DFT results

Within r2SCAN meta-GGA, tetragonal ScPtCu (1 0 0) [#107] (t$_{film}$ = 5.0 Å) is found to have a mean nearest-neighbour distance of 2.666 Å, a film thickness (nucleus to nucleus) of 3.282 Å and a minimum interatomic distance of 2.604 Å. Ru substituting for Ir (13-fold site) in HfIr5Al4 [P4/mmm] (1 in 20) was studied in SevenNet-0 (machine-learned potential), where its ΔE$_{sub}$ equals 0.28 eV. tetragonal Sr$_2$Pd$_4$P$_3$ (1 0 0) [#119] (t$_{film}$ = 4.2 Å) was studied in r2SCAN meta-GGA, where its work function Φ equals 3.81 eV. An Al-for-Si substitution in orthorhombic TiSi$_2$C$_3$ [#44] (1 of 10 replaced) was studied in DFT (PBEsol) (remark: doubtful: the cell isn't fully relaxed), where its calculated widest band gap in the vicinity of the Fermi level equals 0.925 eV and its calculated occupied-unoccupied gap equals 0.000 eV. orthorhombic Ca$_2$MgSe$_3$ (1 0 0) [#71] (t$_{film}$ = 8.1 Å) was studied in vdW-DF3-opt1, where its calculated E$_g$^dir equals 1.389 eV. Within r2SCAN meta-GGA, orthorhombic TaVGe (0 1 0) [#62] (t$_{film}$ = 6.8 Å) is found to have a work function Φ of 4.21 eV. Within DFT (PBEsol), a Zn-for-Li substitution (next to 1 As, 3 Li and 2 Sb) in orthorhombic Cs$_2$Li$_4$AsSb [#25] (1 of 16 replaced) (remark: doubtful) is found to have a ΔE$_{sub}$ of 1.18 eV. A neutral Sc vacancy (next to 2 C and 4 N) in Sc5CN4 [I4/m] (30-atom cell) was studied in HSE06 hybrid DFT (remark: doubtful: the run may have ended in a false, metastable or unconverged electronic or spin state), where its electronic density of states near the Fermi level (within about 0.4 eV) equals 0.216 states/eV per atom. Within HSE06 hybrid DFT, tetragonal Ti$_4$AgAl$_5$ (1 1 0) [#123] (t$_{film}$ = 6.0 Å) is found to have an electronic density of states near the Fermi level (within about 0.2 eV) of 0.777 states/eV per atom. Within r²SCAN+rVV10, monoclinic RbAuCl$_4$ [#15] is found to have a calculated widest band gap in the vicinity of the Fermi level of 2.146 eV and a calculated occupied-unoccupied gap of 2.146 eV. As measured, it has an optical gap of 2.37 eV (layered ABX4 type, monoclinic, powder absorption spectroscopy). Within r2SCAN meta-GGA, a neutral Ru monovacancy (site 3 of 5) in monoclinic Ru$_5$Rh [#12] (calculated in a cell of 36 atoms) is found to have an electronic density of states near the Fermi level (within about 0.4 eV) of 0.900 states/eV per atom. A neutral Al-on-Y antisite (next to 6 B, 12 Ni and 2 Y) in hexagonal YNi$_3$AlB [#191] (36-atom supercell, referenced to the pure elements) was studied in DFT (PBEsol), where its E$_f$ equals 1.42 eV. A Pt-for-Ge substitution in tetragonal Hf$_2$Ge [#140] (1 of 8 replaced) was studied in PET-OMat-S (machine-learned potential), where its ΔE$_{sub}$ equals -0.01 eV. monoclinic HfO$_2$ (1 0 0) [#12] (t$_{film}$ = 7.7 Å) was studied in HSE06 hybrid DFT, where its valence band maximum below the vacuum level equals 8.06 eV. Within r2SCAN meta-GGA, a neutral Cd monovacancy (site 1 of 6) in orthorhombic ordered CdSe$_{0.5}$Te$_{0.5}$ [#25] (calculated in a cell of 24 atoms) is found to have an average outward breathing displacement of the defect's nearest neighbours of -0.096 Å and a largest atomic shift in the host crystal of 0.202 Å. Within HISS, orthorhombic VPd$_5$ (0 1 0) [#65] (t$_{film}$ = 22.8 Å) is found to have a work function Φ of 4.88 eV. hexagonal Zr$_4$GaPN$_2$ (11$\bar{2}$0) [#187] (t$_{film}$ = 5.0 Å) was studied in DFT (PBEsol), where its specific surface energy equals 1.97 J m-2. A Sc-for-La substitution in rhombohedral LaFe [#166] (1 of 14 replaced) was studied in DFT (PBEsol), where its electronic density of states near the Fermi level (within about 0.4 eV) equals 1.207 states/eV per atom, its spin polarisation of the electronic states near the Fermi level equals -6.21 %, its net spin magnetic moment per cell equals 15.38 μB and its largest on-site spin moment equals 1.185 μB. hexagonal InBiO$_2$ (10$\bar{1}$0) [#194] (t$_{film}$ = 8.7 Å) was studied in DFT (PBEsol) (remark: doubtful), where its electronic density of states near the Fermi level (within about 0.2 eV) equals 0.194 states/eV per atom. A neutral Hg-on-Se antisite in HgZnSe2 [P-4m2] (32-atom cell, from the pure elements) was studied in MACE-MPA-0 (machine-learned potential), where its E$_f$ equals 2.05 eV. Within DFT-LDA, monoclinic SrReO$_3$ (1 0 0) [#12] (t$_{film}$ = 12.3 Å) is found to have a valence band maximum below the vacuum level of 3.50 eV. Within DFT (PBEsol), tetragonal La$_2$Au$_2$Ga [#127] is found to have an incompressibility of 76 GPa. A neutral Se vacancy (site 4 of 6) in TiHfTaSe6 [P3m1] (36-atom cell, from the pure elements) was studied in HSE06+D3(BJ) (remark: doubtful: it includes the strain energy of another functional's geometry), where its E$_f$ equals 2.67 eV. Within r2SCAN meta-GGA, hexagonal Sr$_2$Ag$_3$In$_6$ (10$\bar{1}$0) [#189] (t$_{film}$ = 7.3 Å) is found to have a calculated bandgap of 0.00 eV. Within r²SCAN+SOC, trigonal Cd$_2$HgSSe$_2$ (11$\bar{2}$0) [#156] (t$_{film}$ = 4.3 Å) is found to have a calculated bandgap of 1.99 eV. Nb substituting for Cu in delafossite YCuO2 [R-3m] (25% Nb) was studied in MS1 (remark: doubtful: the cells may differ in a second way, such as a distortion that only some of them made, so their differences needn't come from the stated change), where its largest on-site spin moment equals 1.310 μB. orthorhombic Ir$_4$CoRu$_4$ [#44] was studied in HSE06 hybrid DFT (remark: doubtful: it includes the strain energy of another functional's geometry), where its formation energy equals 0.12 eV/atom. A Ge-for-Si substitution (next to 1 Ni, 1 Si and 7 Zr) in monoclinic Zr$_3$NiSi$_3$ [#12] (16.7% Ge substitution) was studied in DFT-LDA, where its electronic density of states near the Fermi level (within about 0.4 eV) equals 0.486 states/eV per atom. rhombohedral GeBi$_2$S$_4$ [#166] was studied in r2SCAN meta-GGA, where its electron effective mass m* equals 0.24 m0. Within DFT (PBEsol), a Br-for-F substitution in tetragonal CaAgF$_4$ [#140] (1 of 16 replaced) (remark: doubtful: it relaxed to a cell whose proportions differ from the given one's by over 8%) is found to have an electronic density of states near the Fermi level (within about 0.4 eV) of 0.431 states/eV per atom. Within DFT (PBEsol), the (110) surface of Ta2Nb2CrN5 [I4mm] (6.5 Å film) (remark: not the ground state; doubtful) is found to have an electronic density of states near the Fermi level (within about 0.2 eV) of 0.500 states/eV per atom. monoclinic ordered Ga$_{0.8}$Al$_{0.2}$As [#8] was studied in MACE-MPA-0 (machine-learned potential), where its formation energy equals -0.38 eV/atom.